| crystal | symmetry | system | method | remark | result | lab value |
|---|---|---|---|---|---|---|
| NaLiS2 | C2/m | (010) surface, 9.2 Å film | PBEsol | - | surface energy 0.4 J/m2 | - |
| HfZrV2S8 | #1 | - | PBEsol | - | net magnetic moment 0.2 μB/atom | - |
| Pt2Ni2SiGe3 | #107 | - | PBEsol | - | density 11.16 g/cm³; mean distance to the nearest neighbour 2.437 Å; lattice constant a 4.748 Å; lattice constant c 9.948 Å; mean distance from Si to its 10 nearest neighbours 2.655 Å; mean distance from Ge to its 10 nearest neighbours 2.660 Å | - |
| SnSe2 | #122 | - | PBE | - | volume 35 Å³/atom | SnSe2 (P-3m1): volume = 25.73 Å³/atom (diffraction) |
| TaNb2C3 | #164 | - | PBE | - | volume 11 Å³/atom | - |
| ilmenite-type ZnGeO3 | R-3 | Ga substituting for Ge, 1 in 8 | PBE | - | largest spin moment on one atom 0.073 μB | - |
| α-W (111) surface | - | 21.1 Å thick film | RPBE | doubtful: it includes the strain energy of another functional's geometry | surface energy 3.5 J/m2 | W (Im-3m): mean surface energy = 2.8 J/m² (crystal-vapor) |
| YAlN2 (11-20) surface | #156 | 6.9 Å thick film | PBE0@PBE | - | ionization energy 5.1 eV | - |
| InGaTe2 | R-3m | (11-20) surface, 4.2 Å film | r²SCAN | - | ionization energy 5.4 eV | - |
| rock-salt NaF (001) surface | - | 9.3 Å thick film | PBEsol | - | electron affinity 1.1 eV | - |
| Cr3Te (110) surface | #225 | 6.3 Å thick film | MACE-MPA-0 (machine-learned potential) | - | surface energy 0.9 J/m2 | - |
| MnCoB2 | #31 | - | SevenNet-l3i5 (machine-learned potential) | - | formation energy -0.4 eV/atom | - |